crystal, space group, case, method, remark, result, measured
SiGe2N4, P21/m, "(010) surface, 7.6 Å film", PBE0@PBE, -, calculated E_g 2.9 eV, -
Hf2Zr3N5, "C2/m, no. 12", "neutral missing N atom (next to 6 Hf), 30-atom simulation cell, with respect to the elemental phases", DFT-PBE, doubtful, formation enthalpy 3.1 eV, -
Pb2OFCl, "Cmme, no. 67", -, DFT-PBEsol, -, "calculated direct gap E_g,dir 2.625 eV", -
Al, "I4/mmm, no. 139", "Ge on a lattice site, 1 out of 36", DFT-r2SCAN, -, "near-Fermi-level density of states (DOS, window half-width ≈ 0.4 eV) 0.357 states/eV per atom", -
CdHgSTe (11-20) surface, "P3m1, no. 156", 6.5 Å thick film, DFT-PBEsol, -, surface energy σ 0.2 J/m², -
TiSi, -, "(010) film, ~8 Å thick, outermost Ti replaced by Zr", DFT-PBE, -, "near-Fermi-level density of states (DOS, window half-width ≈ 0.2 eV) 0.634 states/eV per atom", -
SnSi5, P3m1, -, DFT-PBE, -, Hill shear modulus 51.13 GPa; Young's modulus E in the Hill approximation 124.9 GPa; c11 147.8 GPa; c12 40.28 GPa; c13 33.40 GPa; c33 163.0 GPa, -
V2H, "I41/amd, no. 141", "N incorporated on the H sublattice, doped with 25% nitrogen", DFT-r2SCAN, -, length of lattice vector a 5.901 Å; cell length c 6.742 Å; mean dopant–neighbour distance over the 2 closest atoms 1.904 Å; relative change in volume per atom 2.774 %, -
hexagonal LiZnSb, P63mc, "(10-10) surface, 15.5 Å film", DFT-PBE, -, surface energy σ 0.7 J/m², -
GaAlP2 (11-20) surface, "R3m, no. 160", 11.6 Å thick film, DFT-PBE, -, CBM depth below vacuum 4.5 eV, -
NbOI2, C2, "sheet, 3 layers", DFT (LDA), doubtful, CBM depth below vacuum 4.6 eV, -
Bi2InSbTe6, "Cm, no. 8", -, PBE+D3(BJ), -, length of lattice vector a 20.11 Å; lattice constant b 4.336 Å; cell length c 7.474 Å; ρ 7.294 g cm⁻³; mean distance to the closest neighbouring atom 3.015 Å; β (conventional cell) 97.21 degrees, -
Al2PAs (11-20) surface, "R3m, no. 160", 5.9 Å thick film, PW91, -, "calculated direct gap E_g,dir 0.309 eV", -
In2SSe2, "Cm, no. 8", "sheet, 1 ML", PBE+D3(BJ), -, mean distance to the closest neighbouring atom 2.590 Å; thickness excluding van der Waals radii 6.486 Å; length of lattice vector a 3.878 Å; lattice constant b 6.887 Å, -
PbSnSTe, "R3m, no. 160", "Ga incorporated on the Pb sublattice, doped with 25% gallium", B3LYP, "doubtful: the step to a band edge, which was taken from another method's bands, may not hold here", calculated energy gap between occupied and unoccupied states 0.000 eV, -
ZrSnSe2Te2, P2/m, -, DFT (LDA), -, "near-Fermi-level density of states (DOS, window half-width ≈ 0.2 eV) 0.401 states/eV per atom", -
B1 MgTe (110) surface, -, 8.4 Å thick film, DFT-r2SCAN, -, VBM depth below vacuum 5.1 eV, -
Rb3Cr2Cl9, "P63/mmc, no. 194", -, DFT-PBEsol, -, length of lattice vector a 6.940 Å; cell length c 17.66 Å, "a = 6.988, c = 17.633 Å (single crystal, 296 K, single-crystal X-ray diffraction)"
YSc4N5, C2/m, "(100) surface, 14.1 Å film", DFT-PBE, -, VBM depth below vacuum 3.8 eV, -
LuZrSb (100) surface, "I4/mmm, no. 139", 8.5 Å thick film, DFT-PBE, -, surface energy σ 1.3 J/m², -
beta-Si3N4 (0001) surface, -, 5.8 Å thick film, AM05, -, CBM depth below vacuum 3.8 eV, Si3N4 (amorphous): electron affinity 2.1 eV
HInO2 (110) surface, "Pmn21, no. 31", 13.6 Å thick film, revPBE+D3(BJ), -, CBM depth below vacuum 4.9 eV, -
SiO2 (110) surface, "I-4, no. 82", 6.2 Å thick film, DFT (LDA), -, surface energy σ 1.8 J/m², SiO2 (phase not stated): mean surface energy 0.287 J/m²
Cs5Sr2BiSb2, I4mm, -, DFT-PBE, -, volume per atom 51 Å³ per atom, -